First-principles data

## MnSi2 (Fddd, #70)
r2SCAN meta-GGA results
formation energy: -0.11 eV per atom

## fct FePt
r2SCAN meta-GGA results
bulk modulus: 218 GPa
experimental value: FePt (L1_0 tetragonal, P4/mmm): bulk modulus 231 GPa (300 K, high-pressure synchrotron powder XRD)

## P2Se5 (P-1, #2), no spin
r²SCAN+rVV10 results
density: 3.97 g/cm³
cohesive energy: 2.95 eV/atom

## Ba2Fe3MnO11Sm2 (P1, #1)
r2SCAN meta-GGA results
spin polarisation of a current along its best direction: 0.00 %
largest altermagnetic splitting: 0.00 eV
mean altermagnetic splitting: 0.000 eV
lead of the best altermagnetic order over the best other: -9.9 meV per magnetic atom

## MoS3 (P-1, #2)
r²SCAN+rVV10 results
formation energy: -0.73 eV per atom
experimental value: MoS3 (phase not stated): formation enthalpy -61.2 kcal/mol (298 K)

## BrFeO (Pmmn, #59), double counting: following, kelvin: 600
r²SCAN+DMFT at 600 K results
magnetic ions' share of the states at the poorer edge of the gap by DMFT, taken as 0 if there is no gap or a wide band sets it: 36 %

## HTlV (P2_1/m, #11)
r2SCAN meta-GGA results
volume: 15.3 Å³ per atom

## La2ZnNiS5 (I4/mmm)
r²SCAN+rVV10 results
volume: 19.7 Å³ per atom

## CaS4Y2 (Cmmm, #65)
r²SCAN+rVV10 results
shear modulus: 44 GPa
Young's modulus: 108 GPa

## MnBe3 (R-3m)
r2SCAN meta-GGA results
volume: 9.3 Å³ per atom

## Ca3CuFe2O7 (Pmc2_1, #26)
r²SCAN+U results
formation energy: -2.28 eV per atom

## LiO2Ti (I4_1/amd, #141), bands: r2scan, kelvin: 600
r²SCAN+DMFT on the frontier bands at 600 K results
instantaneous local moment along one axis by DMFT on the frontier bands: 1 μB